Calculations on CsCu3Mg2P2 (#166) with GGA-PBEsol yield a ΔHf of -0.2 eV per atom. Calculations on CuS (#61) with the study of doping limits (r2SCAN+rVV10, against HSE06's band edges) yield an EF − EV at the p-type doping limit of -1.22 eV and an n-type pinning energy below the CBM of 1.36 eV. With r²SCAN, we obtain for Hg8Mn4Ni8W (#83) (remark: the magnetic order is undecided) a net magnetic moment μ of 0.8 μ_B/atom. With GGA-PBEsol, we obtain for an O6Ta2Zn(201) slab (#5) a surface energy σ of 0.7 J/m². With r²SCAN, we obtain for an Ag5Ba6(121) slab (#71) a surface energy σ of 0.4 J/m². With r²SCAN, we obtain for AgCu5Pt6O12 (P2/m) a modulus of rigidity of 43 GPa and an E-modulus of 119 GPa. Calculations on Ag2S12W5 (#3) with r2SCAN+rVV10 yield a D_calc of 6.05 g/cm3, a signed distance to the hull of all other phases (positive above) of 73 meV/atom and a crystal binding energy relative to isolated atoms of 5.16 eV per atom. Calculations on an AgCl2Li(10-11) slab (#166) with r²SCAN yield a surface energy σ of 0.3 J/m². With r²SCAN, we obtain for B8Hf3O20Sn (#1) a D_calc of 6.48 g/cm3, a signed distance to the hull of all other phases (positive above) of 19 meV/atom and a crystal binding energy relative to isolated atoms of 6.86 eV per atom. Calculations on a ullmannite-type PdSSb(100) slab (#198) with RPBE yield an E_ads(O) from RPBE of 1.67 eV, a RPBE-calculated adsorption energy E_ads for CO of -0.11 eV and an E_ads(O) − E_ads(CO) (RPBE) of 1.78 eV. Calculations on a cubic N2Zn3(111) slab with r²SCAN yield an IP of 4.1 eV. With r²SCAN, we obtain for B4CoGa3O12 (#148) a modulus of rigidity of 126 GPa and an E-modulus of 317 GPa. Calculations on the (111) surface of K3Na3Be4Zn2P6 (C2/m) with r²SCAN yield a surface energy σ of 0.7 J/m². Calculations on ilmenite-type MgGeO3 (R-3) with HSE06+D3 yield a net magnetic moment μ of 0.0 μ_B/atom. With GGA-PBEsol, we obtain for corundum-type In2S3 an average volume per atom of 22 Å³/atom. In the lab, it shows a volume of 21.83 Å³/atom (diffraction). Calculations on FO4Y3 (#36) with r²SCAN yield a STH binding energy of 0.66 eV and a self-trapped hole (STH) level above Ev of 1.91 eV. With r2SCAN+rVV10, we obtain for Be2HgTe3 (#9) a bulk modulus B of 54 GPa. Calculations on K3O12P3Yb2 (#230) with r²SCAN yield an average volume per atom of 13 Å³/atom. Calculations on Mn3P (#82) with r²SCAN (remark: the magnetic order is undecided) yield a maximum on-site magnetic moment of 3.41 μ_B, a μ0M of 0.00 T, an abs((N_↑ − N_↓)/(N_↑ + N_↓)) at EF of 0.00 % and an E(lowest non-FM order) − E(FM) of -56 meV per magnetic atom. Calculations on the (101) surface of Na4MoO4Te (P-42m) (against: GaAs) with band alignment in DD-RSH-CAM (as a correction to r2SCAN+rVV10) yield a conduction band discontinuity ΔEc relative to GaAs calculated with DD-RSH-CAM of 2.54 eV, a VBO relative to GaAs (DD-RSH-CAM, positive for a deeper VBM) of 0.21 eV and a minimum carrier injection barrier from GaAs (DD-RSH-CAM) of 0.21 eV. Calculations on S19Ti18 (#8) with r²SCAN yield a ΔHf of -1.6 eV per atom. With r²SCAN, we obtain for K2PdS12Si5 (#127) a calculated E_gap of 2.1 eV. With r2SCAN+U+rVV10, we obtain for Al2CuO12Si4 (#5) (remark: the magnetic order is undecided) a maximum on-site magnetic moment of 0.67 μ_B, a μ0M of 0.06 T and an E(lowest non-FM order) − E(FM) of 0.0 meV per magnetic atom. Calculations on Al8Bi4Ir3Pd9 (#111) with r²SCAN yield a ΔHf of -0.7 eV per atom. With r²SCAN, we obtain for BiC2Hf3Zn (#10) a net magnetic moment μ of 0.0 μ_B/atom. Calculations on O3Y (#12) with r2SCAN+rVV10 yield an average volume per atom of 14 Å³/atom. Calculations on a neutral missing vanadium atom in AlLiMg7O15V6 (#1) (V-rich conditions) with r2SCAN+U yield an E_f of 0.8 eV. With r2SCAN+U, we obtain for CCu5Ge5O18Pd (#1) an average volume per atom of 16 Å³/atom. With r2SCAN, against HSE06's band edges, we obtain for substitutional Li on the Mg site in AlCuMg8Se16Zn6 (#121) an EA − EV of 0.67 eV, a depth of the defect's deepest level from the nearer band edge of 0.67 eV, a photon energy at the acceptor emission maximum of 1.35 eV and a classical barrier for nonradiative carrier capture of 2.13 eV. Calculations on an A15 Mo3Pt(221) slab with r²SCAN yield a surface energy σ of 2.9 J/m². With r²SCAN, we obtain for a FeNZr3(001) slab (#63) a surface energy σ of 2.0 J/m². With r2SCAN+rVV10, we obtain for Ba4IN2 (#166) a modulus of rigidity of 7 GPa and an E-modulus of 19 GPa.